HSE06 gives tetragonal lithium platinum palladium antimonide (LiPt4PdSb) [P4/mmm] a calculated band gap of 0.00 eV.
GW (G₀W₀@PBE) predicts that orthorhombic PbBrCl [Cmmm] has a calculated band gap of 3.89 eV.
PBEsol predicts that rhombohedral Al4BN4P [R3m] (at a pressure of 1 GPa) has a calculated band gap of 0.00 eV.
HSE06@PBE gives vacancy-ordered double perovskite Cs2PtI6 a calculated band gap of 1.27 eV. As measured, it has an optical gap of 1.3 eV (powder, UV-vis-NIR with integrating sphere).
HSE06@PBE predicts that trigonal MgZn5S3Te3 [P3m1] (uniaxial strain ε = -0.75% along [11-20]) has a calculated band gap of 1.25 eV.
HISS predicts that tetragonal DyCuPb intermetallic [P4222] has a calculated band gap of 0.00 eV.
r2SCAN gives triclinic PbCd3Se2S2 [P1] (Cm chemical order, 64% hetero-pairs) a calculated band gap of 1.78 eV.
HSE06 predicts that PbSnCuSe3 [P21/m] has a calculated band gap of 0.00 eV.